First-principles data

Crystal; Space group; Case; Method; Remark; Ionisation energy [eV]; measured
ScInO3; C2/m; (100) surface, 5.8 Å film; PBE; -; 6.53; -
tetragonal GaTlTe2; I4/mcm, No. 140; (100) slab, 12.5 Å thick layer; LDA; -; 5.57; -
rhombohedral In2SeS; R3m, No. 160; two-dimensional crystal, N = 2 layers; PBE; doubtful; 6.04; -
GeBi2Te4; R3m; sheet, 2 layers; rSCAN; doubtful; 4.28; -
trigonal Ga2InAs2Sb; P3m1, No. 156; (11-20) slab, 4.3 Å thick layer; r²SCAN+D3(BJ); -; 5.34; -
orthorhombic SnSiO4; Pmn21, No. 31; (100) slab, 6.0 Å thick layer; HSE06+D3(BJ); doubtful: the cells may differ in a second way, such as a distortion that only some of them made, so their differences needn't come from the stated change; 8.78; -
InRbTe2; -; (101)-oriented film, about 8 Å thick, with gold in place of the outermost rubidium; TPSS; -; 5.27; -
InP; -; (110) slab, 8.3 Å thick layer; PBE; -; 5.22; ionisation energy 5.85 eV ((110) face, photoemission)